Crystal  Space group  System  Functional  Remark  Result  expt.
tetragonal Y2SbTe (110) surface  P4/mmm  thickness t = 12.2 Å  PBEsol  doubtful  density of states within about 0.2 eV of the Fermi level 0.338 states/eV per atom  -
orthorhombic Ca2Pd2Cu (100) surface  Fdd2  thickness t = 4.8 Å  r²SCAN  -  density of states within about 0.2 eV of the Fermi level 0.325 states/eV per atom  -
triclinic Cu2InAlS2Se2  P1  lead dopant on an indium site, on 1 of 4 sublattice sites  vdW-DF-C09  doubtful: it includes the strain energy of another functional's geometry  substitution energy 1.2 eV  -
tetragonal MgY2Rh  P4/mmm  indium dopant on a magnesium site, on 1 of 8 sublattice sites  HSEsol  -  density of states within about 0.4 eV of the Fermi level 0.561 states/eV per atom  -
rhombohedral Ba2Au6ZnGa  R-3m  cadmium dopant on a gallium site, on 1 of 4 sublattice sites  HSE06  doubtful: it includes the strain energy of another functional's geometry  substitution energy 0.9 eV  -
scheelite-type CaMoO4  I41/a  W substituting for Mo, 1 in 8  PBEsol  -  substitution energy -0.6 eV  -
rhombohedral In3Al2P3Sb2 (11-20) surface  R3m  thickness t = 6.3 Å  PET-OMat-S+D3(BJ) (machine-learned potential)  -  surface energy 0.7 J/m2  -
rhombohedral LaPdAg2In4 (10-10) surface  R-3m  thickness t = 6.7 Å  vdW-DF3-opt1  doubtful: it includes the strain energy of another functional's geometry  surface energy 1.0 J/m2  -
tetragonal Pd2AgCu5  I4/mmm  gold dopant on a copper site (next to 2 Ag, 6 Cu and 4 Pd), on 1 of 20 sublattice sites  r²SCAN  -  density of states within about 0.4 eV of the Fermi level 0.317 states/eV per atom  -
rhombohedral RbAlSbH (11-20) surface  R3m  thickness t = 13.1 Å  r2SCAN+SOC  -  electron affinity 2.4 eV  -
orthorhombic Ti5Ta5Si6  Amm2  -  r2SCAN+SOC  -  density of states within about 0.4 eV of the Fermi level 0.663 states/eV per atom  -
orthorhombic cobalt tellurite  Pnma  -  N12  not the ground state; doubtful: the gap is so narrow that the bands may be crossed or inverted  computed band gap 0.0 eV  -
hexagonal ZrCr6Ge6 (10-11) surface  P6/mmm  thickness t = 11.5 Å  r²SCAN  -  mean distance to the nearest neighbour 2.473 Å; distance between the film's outermost nuclei 10.50 Å; shortest distance between two atoms 2.280 Å  -
LaScTiRuO6  R3  -  r²SCAN  doubtful: the cell and its end members may not have kept one structure  energy of mixing from LaScTi2O6 and LaScRu2O6 in the R3 structure -123.5 meV/atom  -
trigonal Cd4Hg2S5Se  P3m1  neutral interstitial neon, simulation box of 36 atoms  HSE06  -  computed widest gap near the Fermi level 0.867 eV; computed gap between filled and empty levels 0.867 eV  -
tetragonal Sc3RuPd2  P4/mmm  neutral scandium antisite on the ruthenium site, simulation box of 24 atoms  MS0  -  density of states within about 0.4 eV of the Fermi level 0.612 states/eV per atom  -
rhombohedral Fe3Te4  R-3  sulfur dopant on a tellurium site (3-fold site), on 1 of 16 sublattice sites  r²SCAN  -  lattice constant a 9.972 Å; lattice constant c 11.34 Å; mean distance from the doped site to its 3 nearest neighbours 2.245 Å; change in volume per atom -0.485 %  -
triclinic Mg4Sn3GeN8  P1  -  HSE06  -  volume 13 Å³/atom  -
monoclinic RbCaBrI2 (010) surface  P2_1/m  thickness t = 4.6 Å  HSE06  -  ionization energy 7.1 eV  -
cubic Ba3Nb4O12  Im-3m  neutral barium antisite on the niobium site, simulation box of 38 atoms  r²SCAN  -  density of states within about 0.4 eV of the Fermi level 0.080 states/eV per atom  -
monoclinic ordered Ta0.5Nb0.5S2  C2/m  -  MS-PBEl  -  density of states within about 0.4 eV of the Fermi level 0.620 states/eV per atom  -
tetragonal Hf2Pt2InSb (110) surface  I-42d  thickness t = 6.7 Å  mBEEF  doubtful: it includes the strain energy of another functional's geometry  surface energy 1.8 J/m2  -
zinc metagermanate ilmenite (10-11) surface  -  thickness t = 16.5 Å  HSEsol  -  computed band gap 3.6 eV  -
cubic Pt3Al  Pm-3m  -  PBEsol  -  formation energy -0.7 eV/atom  Pt3Al (P4/mbm): formation enthalpy -280 kJ/mol (quoted from the de Boer 1988 and Pretorius 1991 compilations)
Ir2Rh7  P-31m  (11-20) surface, 7.0 Å film  r²SCAN  -  work function 4.9 eV  -
Sc2Se3  P21/m  (010) surface, 9.5 Å film  r²SCAN  -  ionization energy 5.9 eV  -
trigonal MgPbSnS3  P3m1  -  LDA  doubtful: it includes the strain energy of another functional's geometry  formation energy -0.9 eV/atom  -
LaY2Cu2Al7  C2/m  -  vdW-DF  -  density of states within about 0.4 eV of the Fermi level 0.407 states/eV per atom  -
BaMg2Au  -  (001) surface slab, ~13 Å thick, indexed on the ordered crystal's axes, outermost Mg replaced by Cd  HSE06  -  work function 3.3 eV  -
LaYSbO2  I4mm  (100) surface, 9.8 Å film  MACE-MPA-0 (machine-learned potential)  -  surface energy 0.6 J/m2  -
FeCo5Al4  P4/mmm  (110) surface, 4.0 Å film  HSE06  -  net magnetic moment 1.2 μB/atom  -
monoclinic CaCo5Zn7  C2  -  r²SCAN  -  density of states within about 0.4 eV of the Fermi level 0.448 states/eV per atom; spin polarisation near the Fermi level -20.15 %; largest spin moment on one atom 1.801 μB  -